triclinic Ba2Cu7(AsO4)6 (P-1, triclinic) by r2SCAN+U -> V/N 12.9 Å³/atom [experiment: volume 12.82 Å³/atom (diffraction)]
tetragonal ZrTi2Fe3 (P4/mmm, tetragonal) by r2SCAN meta-GGA -> V/N 14.6 Å³/atom
trigonal LiAgTcF6 (P-31c, trigonal) by HSE06 hybrid DFT -> calculated minimum direct band gap 3.93 eV
orthorhombic PtAg (Pmmn, orthorhombic) by r2SCAN meta-GGA -> plasma energy ħω_p 7.09 eV, root mean square (RMS) electron velocity on the Fermi surface 9.06 ×10⁵ m/s, product of electrical resistivity ρ and carrier mean free path λ 9.07 ×10⁻¹⁶ Ω m², minimum plasma energy ħω_p 5.75 eV, maximum Drude plasma frequency 7.87 eV, ρλ along the most favorable axis 7.17 ×10⁻¹⁶ Ω m²
tetragonal Sr2Pd4GeSi3 (P-4m2, tetragonal) by r2SCAN meta-GGA -> plasma energy ħω_p 5.09 eV, root mean square (RMS) electron velocity on the Fermi surface 6.53 ×10⁵ m/s, product of electrical resistivity ρ and carrier mean free path λ 12.7 ×10⁻¹⁶ Ω m², minimum plasma energy ħω_p 3.16 eV, maximum Drude plasma frequency 5.82 eV, ρλ along the most favorable axis 9.54 ×10⁻¹⁶ Ω m²
rhombohedral FrFe(CO3)2 (R-3, rhombohedral) by r2SCAN+U -> electron effective mass m* 7.40 m_0
monoclinic SrIBr2 (C2/m, monoclinic) by r2SCAN+rVV10 -> closest I–I contact distance 2.72 angstrom, shortest Sr–Br distance 3.05 angstrom
orthorhombic Ti2Ga3Al3 (Pmmm, orthorhombic) by r2SCAN meta-GGA -> imaginary part of the interband dielectric function at 0.5 eV 63, imaginary part of the interband dielectric function at 0.75 eV 41, imaginary part of the interband dielectric function at 1 eV 23, imaginary part of the interband dielectric function at 1.25 eV 16, imaginary part of the interband dielectric function at 1.5 eV 13, imaginary part of the interband dielectric function at 2 eV 15